Computed values

We ran PET-OMat-S (machine-learned potential) on CuPt2Ta [Pmmm] (remark: without LO-TO splitting) and found that its maximum zone-center phonon frequency (no LO-TO splitting) is 182 cm⁻¹.
When unstrained Sn (I41/amd) is measured, the band gap is 0 eV (a metal, no gap). We ran PBEsol+D3(BJ) on β-Sn [I41/amd] ((110) plane strained biaxially by +1%) and found that its computed band gap Eg is 0.00 eV.